LaCdPTe [R$\bar{3}$m]; r2SCANh; computed minimum direct energy gap: 1.144 eV
WPb$_3$S$_4$Se$_4$ [R3m]; hybrid DFT (HSE06); computed minimum direct energy gap: 0.805 eV
C$_9$Fe$_3$O$_9$Te$_2$ [P$\bar{1}$], external pressure of 1.5 GPa; rMS-RPBEl; computed minimum direct energy gap: 1.950 eV
Sr$_2$LuBiO$_6$ [C2/m], biaxially strained by +0.8% in the (010) plane; hybrid DFT (HSE06); computed minimum direct energy gap: 3.856 eV; ΔE vs. the undeformed cell: 1.365 meV per atom; direction-averaged in-plane stress σ$_{ip}$ (positive for tension): 2.173 GPa
stannite Cu2CdSnS4 [I-42m], -1% uniaxial strain along [110]; SCAN0; computed minimum direct energy gap: 2.053 eV [expt.: unstrained Cu2CdSnS4 (I-42m): band gap 1.45 eV]
Ag2HgSiS4 [Pmn21], -4.5% biaxial strain in the (001) plane; GW (G0W0@PBEsol); computed minimum direct energy gap: 1.276 eV; median photon energy hν for optical transitions: 6.071 eV
Li$_4$Bi$_2$Al$_2$Se$_3$S$_5$ [P1], cell parameters taken from Li$_4$Tl$_2$Al$_2$Se$_3$S$_5$; AM05; computed minimum direct energy gap: 1.771 eV
KTaI$_6$ [C2/m]; PBE0; computed minimum direct energy gap: 2.643 eV
HgAl2Po4 [I-4], +3% biaxial strain in the (001) plane, other dimensions held; PBEsol+D3(BJ); computed minimum direct energy gap: 0.347 eV
ordered Sr$_{0.25}$Ca$_{0.75}$O [Pm$\bar{3}$m]; hybrid DFT (HSE06); computed minimum direct energy gap: 5.026 eV; G$_{Hill}$: 73.47 GPa; E$_{VRH}$: 181.6 GPa; stiffness matrix element C11: 215.1 GPa; stiffness matrix element C12: 64.21 GPa; stiffness matrix element C44: 72.19 GPa
Ca$_3$SiO [Imma]; hybrid DFT (HSE06); computed minimum direct energy gap: 0.618 eV [expt.: band gap 0.87 eV (powder, diffuse reflectance)]
CsGeO$_6$Cl [P312], +0.8% strain applied along the [11$\bar{2}$0] axis; r2SCAN0; computed minimum direct energy gap: 5.420 eV
C$_{18}$H$_4$Cl$_4$As$_4$S$_4$ [P$\bar{1}$], external pressure of 0.5 GPa; DFT (LDA); computed minimum direct energy gap: 0.776 eV
Ga$_4$PAsSb$_2$ [I$\bar{4}$2m]; GW (G0W0@HSE06); computed minimum direct energy gap: 1.283 eV
SrCaSn$_2$O$_6$ [P4/mmm]; mTASK; computed minimum direct energy gap: 3.151 eV
hexagonal ZnS, [1$\bar{1}$00]–[11$\bar{2}$0] shear strain: +3.6%; DD-r2SCANH; computed minimum direct energy gap: 3.715 eV [expt.: unstrained ZnS (2H, P63mc): band gap 3.91 eV (2 K, gap at Gamma)]
LaTlS$_2$ [R$\bar{3}$m]; HISS; computed minimum direct energy gap: 3.506 eV; orientationally averaged effective hole mass (harmonic average): 0.366 m0
C$_5$H$_5$BrNO$_4$Re [P$\bar{1}$], external pressure of 1 GPa; CAM-B3LYP; computed minimum direct energy gap: 7.226 eV
Ti3PtS8 [R-3m], +4.5% biaxial strain in the (0001) plane, other dimensions held; GW (G0W0@HSE06); computed minimum direct energy gap: 1.522 eV
Cs$_4$WO$_5$ [I4]; hybrid DFT (HSE06); computed minimum direct energy gap: 4.216 eV
C$_{10}$H$_{11}$NTe [P$\bar{1}$], external pressure of 2 GPa; HSE06+D3(BJ); computed minimum direct energy gap: 3.617 eV; orientationally averaged effective hole mass (harmonic average): 1.778 m0
SnGeSSe$_3$ [P3m1], biaxially strained by +0.8% in the (0001) plane; HSE12s; computed minimum direct energy gap: 1.101 eV
Al$_4$CO$_4$ [Cmc2$_1$], -1% strain applied along the [100] axis; r2SCANh; computed minimum direct energy gap: 5.225 eV; median photon energy hν for optical transitions: 10.59 eV
C16H6N4O4 [P21], at 4.5 GPa; r2SCAN+rVV10; computed minimum direct energy gap: 1.443 eV
Ga$_3$AlP$_2$As$_2$ [Fmm2], biaxially strained by +1% in the (100) plane; PBEsol+D3(BJ); computed minimum direct energy gap: 1.170 eV
Mg$_4$SSe$_2$Te [C222], uniaxial ε_[001] = +1.6%, ε$_⊥$ = 0; hybrid DFT (HSE06); computed minimum direct energy gap: 3.229 eV
HfSeHBr [R3m]; evGW0@r2SCAN; computed minimum direct energy gap: 3.543 eV
Ga$_2$F$_3$ [C2/m], external pressure of 16 GPa; hybrid DFT (HSE06); computed minimum direct energy gap: 3.500 eV
B$_7$Bi$_3$As$_2$Sb$_2$ [R3m]; hybrid DFT (HSE06); computed minimum direct energy gap: 0.855 eV
GaAl$_4$As$_4$Sb [Imm2], biaxially strained by +0.75% in the (001) plane; SCAN; computed minimum direct energy gap: 1.175 eV
C10H2I2O2S2 [P21/c], at 4.5 GPa; HSE06+D3(BJ); computed minimum direct energy gap: 0.952 eV; orientationally averaged effective hole mass (harmonic average): 0.986 m0
Zr3TiO8 [I-42m], +1.6% biaxial strain in the (001) plane, other dimensions held; HLE17; computed minimum direct energy gap: 3.486 eV